| Compound | Symmetry | Functional | V/N [Å^3/atom] | experimental value |
|---|---|---|---|---|
| Cs4 Se4 Si1 | I-42m, tetragonal | PBE | 57.3 | Cs4 Se4 Si1 (P-43n): volume = 39.32 Å³/atom (293 K, diffraction) |
| S2 Se2 Sn1 Tl4 | P-1, triclinic | r2SCAN+rVV10 | 29.9 | - |
| 4H-CdBr2 | - | r2SCAN+rVV10 | 28.7 | - |
| Li3TiCl6 | C2/m | r2SCAN | 20.3 | - |
| AlB2-type MgB2 | P6/mmm, hexagonal | r2SCAN | 9.6 | volume = 9.68 Å³/atom (diffraction) |
| rhombohedral CrCl3 | - | r2SCAN+rVV10 | 22.1 | CrCl3 (P3212): volume = 22.60 Å³/atom (diffraction) |
| Bi2HgO2Br2 | I4/mmm | r2SCAN+rVV10 | 23.1 | - |
| Ni12 P7 Yb2 | P-6, hexagonal | r2SCAN | 12.1 | volume = 12.36 Å³/atom (diffraction) |
| tetragonal CsPb2Br5 | I4/mcm | PBE | 37.2 | - |
| ReBe2 | Fd-3m | PBE | 9.8 | - |
| ScPd2 | Immm | r2SCAN | 16.6 | - |
| MnCrS2 | C2/m | r2SCAN+rVV10 | 16.8 | - |
| Cr1 In1 O2 | R-3m, rhombohedral | r2SCAN+U | 12.6 | - |
| Cl3 Co1 Cs1 | P6_3/mmc, hexagonal | r2SCAN+rVV10 | 26.2 | volume = 27.09 Å³/atom (diffraction) |
| Ca1 Fe2 O4 | P2_1, monoclinic | r2SCAN+U | 13.9 | - |
| B5SeS4 | C2/m | r2SCAN | 15.1 | - |
| Au1 Rb2 Sb1 | Cmcm, orthorhombic | PBE | 39.4 | - |
| BaEr2O4 | Fd-3m | PBE | 17.4 | - |
| Li1 O5 Sb1 Si1 | Cc, monoclinic | r2SCAN | 11.5 | - |
| Au2 Be1 Ga2 | P3m1, trigonal | r2SCAN | 16.8 | - |
| Ba1 O3 Ti1 | Cmcm, orthorhombic | r2SCANh | 17.9 | Ba1 O3 Ti1 (R3m): volume = 12.84 Å³/atom (diffraction) |
| NiMnF8 | Imm2 | r2SCAN | 11.0 | - |
| Ag1 As1 Sr1 | P-6m2, hexagonal | r2SCAN | 25.3 | Ag1 As1 Sr1 (P63/mmc): volume = 24.55 Å³/atom (diffraction) |
| Lu2CrFeSi4 | Amm2 | r2SCAN | 16.1 | - |
| Ge4 Mg1 Rb2 | F-43m, cubic | r2SCAN | 31.1 | - |
| Bi2 O2 Se1 | P-3m1, trigonal | r2SCAN+D4 | 19.2 | Bi2 O2 Se1 (I4/mmm): volume = 18.49 Å³/atom (diffraction) |
| C4 S1 Sc1 Y2 | Imm2, orthorhombic | r2SCAN | 14.9 | - |
| F3 K1 | I4/mcm, tetragonal | r2SCAN+rVV10 | 15.2 | - |
| Co1 F6 Sn1 | R-3, rhombohedral | r2SCAN+U | 13.4 | volume = 13.65 Å³/atom (diffraction) |
| PrRe2B6 | Immm | PBE | 10.5 | - |
| Ge1 Te3 Tl3 | R-3, rhombohedral | r2SCAN | 35.3 | - |
| I2 Na4 S1 | I4/mmm, tetragonal | HSEsol | 31.6 | - |